First-principles data

[HSEsol] Ga2Sb2S3Te3, sheet, on the lattice of Sc2Sb2S3Te3 (remark: doubtful): EA = 4.65 eV
[GGA-PBE] Sn5C3Ge2 (space group R3m): enthalpy of formation = 0.52 eV atom⁻¹
[vdW-DF-cx] WMo (space group Cmme), at 3 GPa: electronic DOS in a window of about ±0.2 eV centered on the Fermi energy = 0.553 states/eV per atom, Fermi velocity averaged over the Fermi surface = 7.433 10⁵ m/s
[MS2] LiFe6SnGe3 (space group No. 160), (0001) plane strained biaxially by -2.4%, remaining dimensions unchanged: electronic DOS in a window of about ±0.4 eV centered on the Fermi energy = 0.490 states/eV per atom, spin polarization ratio near the Fermi energy = -53.19 %, maximum site-projected spin moment = 1.637 μB
[PET-OMAD-S (machine-learned potential)] InGa2P3 (space group No. 156): volume = 21.9 Å^3/atom
[SCC-DFTB (tight binding)] 2H-silver, (0001) plane strained biaxially by +1.5%, remaining dimensions unchanged: electronic DOS in a window of about ±0.2 eV centered on the Fermi energy = 0.358 states/eV per atom, Fermi velocity averaged over the Fermi surface = 11.11 10⁵ m/s, E_strained − E_unstrained = 6.100 meV atom⁻¹, ⟨σ_∥⟩ (tension positive) = 3.291 GPa
[DFT-LDA] Cd7HgSe8 (space group Cm) (remark: doubtful: it includes the strain energy of another functional's geometry): enthalpy of formation = -0.49 eV atom⁻¹
[GGA-PBE] MnFe2Pt2Ni7 (space group No. 47): volumetric mass density = 11.04 g/cm3, average nearest-neighbor distance = 2.541 Å, a-axis lattice constant = 3.647 Å, b-axis lattice constant = 3.663 Å, c-axis length = 10.89 Å, mean distance d_avg of the 12 nearest atoms from the Pt site = 2.604 Å
[vdW-DF2] Ag2Bi2S3Te3 (space group No. 8): electronic DOS in a window of about ±0.2 eV centered on the Fermi energy = 0.393 states/eV per atom
[GGA-PBE] ordered In1.5Al0.5O3 (space group No. 146): volume = 11.9 Å^3/atom
[GGA-PBEsol] Sc3Y2N5 (space group No. 71): volumetric mass density = 5.113 g/cm3, average nearest-neighbor distance = 2.272 Å, a-axis lattice constant = 3.261 Å, b-axis lattice constant = 4.655 Å, c-axis length = 16.38 Å, mean distance d_avg of the 6 nearest atoms from the Y site = 2.368 Å
[SevenNet-l3i5+D3(BJ) (machine-learned potential)] Pb2SiGeO8 (space group No. 6): volume = 11.3 Å^3/atom
[SevenNet-l3i5 (machine-learned potential)] magnesium metagermanate (MgGeO3) (space group No. 140), P = 7.5 GPa: volume = 9.5 Å^3/atom; vs expt.: MgGeO3 (C2/c) at ambient pressure: volume = 10.88 Å³/atom (293 K, diffraction)
[r²SCAN] MoW2N3 (space group I4/mmm), at 4 GPa: electronic DOS in a window of about ±0.2 eV centered on the Fermi energy = 0.288 states/eV per atom
[PET-OMat-S (machine-learned potential)] CoNi2Cu2 (space group No. 160): enthalpy of formation = 0.03 eV atom⁻¹
[DFT-LDA] InBP2 (space group P3m1), +1% uniaxial strain along [0001]: electronic DOS in a window of about ±0.2 eV centered on the Fermi energy = 0.122 states/eV per atom